6R-S₂Ta
functional: optB86b-vdW
computed band gap: 0.00 eV

GaGeHSr (P3m1)
functional: hybrid DFT (HSE06)
computed band gap: 1.04 eV

Li₃BiSe₃ (lithium bismuth selenide) (R3c)
functional: G0W0 with spin-orbit coupling
computed band gap: 2.93 eV

Br₂OTi (Imm2)
functional: hybrid DFT (HSE06)
computed band gap: 2.64 eV

CsIO₃ (I4̄3m)
functional: r2SCAN+rVV10
computed band gap: 3.40 eV
experimental value: CsIO3 (R3m): band gap 4.2 eV (powder)

TlCuZrS₃ (thallium copper zirconium sulfide) (Cmcm)
functional: DD-r2SCANH with spin-orbit coupling
computed band gap: 1.52 eV

BrIrSe (F4̄3m)
functional: r2SCAN+rVV10
computed band gap: 1.14 eV

BBrSe (Pnma)
functional: hybrid DFT (HSE06)
computed band gap: 2.85 eV

HgPdCl₆ (mercury palladium chloride) (R3̄)
functional: hybrid DFT (HSE06)
computed band gap: 1.93 eV

PbBeGeO4 (Cm)
functional: DFT (r2SCAN)
computed band gap: 4.38 eV

AgFe₂GaTe₄ (silver iron gallium telluride) (I4̄2m)
functional: hybrid DFT (HSE06)
computed band gap: 1.90 eV

La₁₀Dy₂Al₃Sn intermetallic (Pm)
functional: DFT (r2SCAN)
remark: 4f levels left out
computed band gap: 0.00 eV

PrBr (praseodymium bromide) (P6₃/mmc)
functional: r2SCAN+rVV10
remark: 4f levels left out
computed band gap: 0.00 eV

F₄InNbO (P2₁/c)
functional: r2SCAN+rVV10
computed band gap: 2.24 eV

HoCu₃S₃ (holmium copper sulfide) (R3̄)
functional: r2SCAN+rVV10
remark: 4f levels left out
computed band gap: 1.54 eV
experimental value: HoCu3S3 (trigonal, P-3): band gap 1.65 eV (conductivity)

Sn₂TaS₂ (tin tantalum sulfide) (R3m)
functional: vdW-DF-cx
computed band gap: 0.00 eV

GeWO4 (P2/c)
functional: hybrid DFT (HSE06)
computed band gap: 3.03 eV

Rb₂K₂CdP₂ (rubidium potassium cadmium phosphide) (R3̄m)
functional: hybrid DFT (HSE06)
computed band gap: 1.39 eV

Na₂SnO₂ (sodium tin oxide) (Pbca)
functional: hybrid DFT (HSE06)
computed band gap: 2.75 eV

LiBeBr₃ (lithium beryllium bromide) (C2/m)
functional: r2SCAN+rVV10
computed band gap: 5.05 eV

K2Mg(CO3)2 (R-3m)
functional: hybrid DFT (HSE06)
computed band gap: 6.24 eV

NaPb5 (Cmmm)
functional: DFT (r2SCAN)
computed band gap: 0.00 eV

CuGe₂InP₄ (I4̄)
functional: hybrid DFT (HSE06)
computed band gap: 1.48 eV

Zr₁₁TiO₂₄ (zirconium titanium oxide) (P1)
functional: hybrid DFT (HSE06)
computed band gap: 4.64 eV

Rb₂SrHfO₄ (rubidium strontium hafnium oxide) (I4̄)
functional: hybrid DFT (HSE06)
computed band gap: 4.50 eV

K₇S₆Sb (R3)
functional: hybrid DFT (HSE06)
computed band gap: 1.36 eV

Tl5SbO4 (P2/m)
functional: hybrid DFT (HSE06)
computed band gap: 0.00 eV

Ga₂Ge₂MgO₈ (Cmce)
functional: DD-r2SCANH with spin-orbit coupling
computed band gap: 5.56 eV

Cd₅Cl₁₀S₄Zr₂ (P2)
functional: HSE06+D3
computed band gap: 2.72 eV

Nb₂InSb₃ (niobium indium antimonide) (P4̄m2)
functional: DFT (r2SCAN)
computed band gap: 0.00 eV

Ga₄S₄Si (I4̄)
functional: hybrid DFT (HSE06)
computed band gap: 3.14 eV

SnGeI4 (P2/c)
functional: HSE06+D3
computed band gap: 2.25 eV